Computed values

| Compound | Space group | measured | Method | ΔEf [eV per atom] |
|---|---|---|---|---|
| Ba4 O10 Ru3 | Cmce | - | rVV10 | -2.1 |
| C15 ZrCo2 | Fd-3m | formation enthalpy = -107 kJ/mol, or -0.371 eV/atom (298 K, direct synthesis calorimetry) | DFT (LDA) | -0.4 |
| wurtzite CdSe | P6₃mc | formation enthalpy = -32.6 kcal/mol (300 K) | BLYP | -0.7 |
| Li1 N3 | C2/m | formation enthalpy = 10.8 kJ/mol, or 0.028 eV/atom (298 K) | DFT (r2SCAN) | -0.2 |